Simulation summary

Compound  Space group  Method  Volume [Å³/atom]  experiment
Hg₂KSr  No. 225  r2SCAN meta-GGA  32.5  -
AlVO4  P42/mmc  r2SCAN meta-GGA  10.5  -
Li₂MoO₄  No. 31  r2SCAN+rVV10  13.0  Li2MoO4 (R-3): volume = 13.49 Å³/atom (150 K, diffraction)
BaBi₃Pt  No. 107  GGA-PBEsol  30.8  -
CsTlCl4  I41/a  r2SCAN+rVV10  35.1  -
PdScZn  No. 63  r2SCAN meta-GGA  17.1  -
BaFFeO₂  No. 123  r2SCAN meta-GGA  13.2  -
Be₂C₂Mo  No. 194  r2SCAN meta-GGA  8.1  -
HgPtS₂  No. 12  HSE06 hybrid DFT  23.9  -
CScY  No. 160  r2SCAN meta-GGA  20.4  -
BiInSe₃  No. 160  HSE06+D3  25.6  -
HgPb₄Te₅  No. 166  r2SCAN+rVV10  32.8  -
Nb2In7C  R-3m  r2SCAN meta-GGA  21.8  -
BiO₆RbTi₂  No. 146  GGA-PBEsol  12.6  -
C₂Na₂Pt  No. 164  r2SCAN+rVV10  17.7  -
Be₂F₃O₃V  No. 4  r2SCAN meta-GGA  12.5  -
C14 Os₂Zr  -  r2SCAN meta-GGA  16.7  volume = 16.57 Å³/atom (diffraction)
LuPdPtSn  F-43m  r2SCAN meta-GGA  18.6  -
LiO₈W₄  No. 81  r2SCAN meta-GGA  10.5  -
Ga₂InIr  No. 136  r2SCAN meta-GGA  18.8  -
Mg₂N₄ReZn  No. 31  r2SCAN meta-GGA  12.6  -
HSTh  No. 129  GGA-PBEsol  15.9  -
Zr2TiMoGa2  Immm  r2SCAN meta-GGA  18.0  -
GaNaO₂Ti₂  No. 187  r2SCAN meta-GGA  12.5  -
KInCl2  Fm-3m  r2SCAN+rVV10  26.7  -
NPb₃Zr₅  No. 193  r2SCAN meta-GGA  20.6  -
GeLa₂NiP  No. 194  r2SCAN meta-GGA  23.9  -
cotunnite-type Br₂Pb  -  r2SCAN+rVV10  30.7  volume = 30.32 Å³/atom (diffraction)
AgGa₂Li  No. 225  r2SCAN meta-GGA  16.1  -
CuNaS  No. 187  r2SCAN+rVV10  17.6  -
HgO₄S  No. 31  HSE06 hybrid DFT  13.2  volume = 12.65 Å³/atom (diffraction)
BiTe₂  No. 164  r2SCAN meta-GGA  33.9  -